DFT results

InAg (#2)
functional: DFT-HSE06
remark: doubtful: it includes the strain energy of another functional's geometry
E_form: -0.03 eV per atom

AuBa2 (#164)
functional: r2SCAN+SOC
E_form: -0.56 eV per atom

PdPt5 (C2/m)
functional: DFT-HSE06
E_form: -0.02 eV per atom

Ag3KSe2 (#164)
functional: r2SCAN+D3(BJ)
remark: doubtful: it includes the strain energy of another functional's geometry
E_form: -0.42 eV per atom

Al3Pt2Ir (#65)
functional: PET-OMat-S (machine-learned potential)
E_form: -0.92 eV per atom

Al5AsSb4 (#160)
functional: DFT-HSE06
E_form: -0.33 eV per atom

In4GaAlP2As4 (P1)
functional: rSCAN
remark: doubtful: it includes the strain energy of another functional's geometry
E_form: -0.42 eV per atom

aluminum antimonate (#13)
functional: DFT-PBEsol
E_form: -2.15 eV per atom

LaPd2Ga (R-3m)
functional: rSCAN
E_form: -0.87 eV per atom

CoAg2Cu (P4/mmm)
functional: DFT-r2SCAN
E_form: 0.29 eV per atom

In3Cr2NbHf6 (#65)
functional: vdW-DF-C09
remark: doubtful: it includes the strain energy of another functional's geometry
E_form: -0.07 eV per atom

K4Na3AgO4 (I-42m)
functional: MACE-MPA-0 (machine-learned potential)
E_form: -1.06 eV per atom

Li3InAl2S6 (I-4)
functional: DFT-r2SCAN
E_form: -1.38 eV per atom

karrooite (magnesium dititanate)
functional: SevenNet-0+D3(BJ) (machine-learned potential)
E_form: -3.07 eV per atom
measured: formation enthalpy -2509 kJ/mol (298 K, NIST-JANAF thermochemical tables)

RuTa2 (#140)
functional: DFT-PBEsol
E_form: -0.09 eV per atom

Pd3VSe4 (#215)
functional: DFT-r2SCAN
E_form: -0.47 eV per atom